Calculated properties

K2CdSnCl6 in R3, keeping the K2CdSnBr6 lattice by r²SCAN => hole effective mass (harmonic mean over directions) 1.290 m0, C11 -5.23 GPa, C12 12.18 GPa, C13 -9.02 GPa, C33 -4.82 GPa
C6H13ClN2 in Cmc2_1, 3 GPa by LDA => hole effective mass (harmonic mean over directions) 4.654 m0
C14H4Se12 in P-1 by rVV10 => hole effective mass (harmonic mean over directions) 1.201 m0
Ge4SF6 in R3 by rev-vdW-DF2 => hole effective mass (harmonic mean over directions) 1.290 m0
Cs2InSb in P2_1/m, uniaxial [010] strain of +1% by revTPSS => hole effective mass (harmonic mean over directions) 1.270 m0
Ba2LaTaO6 in R-3, +1.5% [1-100] uniaxial strain, lateral dimensions fixed by AM05 (remark: doubtful) => hole effective mass (harmonic mean over directions) 1.849 m0
C8H4Cl2N2 in C2/c, 4 GPa by rVV10 => hole effective mass (harmonic mean over directions) 1.316 m0
Rb5CuBiP in R3m by PBEsol => hole effective mass (harmonic mean over directions) 1.075 m0
Mg2ZnHgSSe3 in Pm, 2 GPa by PBEsol => hole effective mass (harmonic mean over directions) 0.262 m0
Ag3AsS4 in Pmn2_1 by TASK (remark: doubtful) => hole effective mass (harmonic mean over directions) 1.005 m0
ZrS3 in Cmcm by TPSS => hole effective mass (harmonic mean over directions) 1.019 m0; vs experiment: ZrS3 (P21/m): hole mass 0.87 m_e (along b, nano-ARPES)
Al4ZrGeS10 in Amm2 by PBEsol => hole effective mass (harmonic mean over directions) 0.515 m0